We ran DFT-r2SCAN on Ni5SiAs in P4/mmm, No. 123 (+1% uniaxial strain parallel to [001]) and found that its lattice constant a is 3.567 Å, its lattice constant c is 6.373 Å, its density is 8.118 g/cm³, its mean distance to the nearest neighbour is 2.374 Å, its shortest distance from Ni to its first shell of neighbours is 2.349 Å and its longest distance from Ni to its first shell of neighbours is 2.523 Å.
When CrMoV2 in Fm-3m, No. 225 (+1.5% uniaxial strain parallel to [110]) is calculated with DFT-PBEsol (remark: without LO-TO splitting), the top optical phonon is 307 cm⁻¹.
When In2MgGeO6 in R3, No. 146 is calculated with DFT-r2SCAN, the lattice constant a is 5.249 Å, the lattice constant c is 13.84 Å, the density is 6.377 g/cm³ and the mean distance to the nearest neighbour is 1.965 Å.
When ordered In0.25Ga0.5Al0.25Sb0.5As0.5 in Cm, No. 8 (-2% uniaxial strain parallel to [001]) is calculated with mBEEF, the volume is 27.1 Å³ per atom.
When Al2BaO4 in C2, No. 5 (-2.4% uniaxial strain parallel to [001]) is calculated with DFT-PBEsol, the volume is 14.7 Å³ per atom. Experiment gives unstrained Al2BaO4 (P6322) a volume of 14.82 Å³/atom (diffraction).
We ran rVV10 on InGeS in R-3m and found that its bulk modulus is 37 GPa.
When ordered In0.25Ga0.75Te0.75Se0.25 in P3m1, No. 156 ((0001) plane strained biaxially by +0.75%) is calculated with r2SCAN+D3(BJ), the strain normal to the (0001) plane is -0.431 %.
We ran evGW0@PBEsol on AlSiP in P3m1, No. 156 (uniaxial strain ∥ [0001]: -4.5%, transverse dimensions constant) and found that its calculated band gap is 1.27 eV.
When TiZr2S3Se3 in P3m1 is calculated with rVV10 (remark: without LO-TO splitting), the top optical phonon is 321 cm⁻¹.
When AgHS in Aem2, No. 39 ((100) plane strained biaxially by -0.75%) is calculated with HSE06+D3, the calculated smallest direct gap is 3.573 eV, the energy relative to the unstrained cell is -0.028 meV/atom and the mean in-plane stress, positive in tension is -0.109 GPa.
When RbNa2Sc3Se6 in Cm is calculated with DFT-HSE06, the lowest optical phonon at the zone centre (negative if imaginary) is 77.43 cm⁻¹.
When Zn3Sr2Ge in Pmm2, No. 25 is calculated with DFT-PBEsol, the longitudinal speed of sound in a polycrystal is 3.993 km/s, the transverse speed of sound in a polycrystal is 2.307 km/s and the elastic Debye temperature is 263.5 K.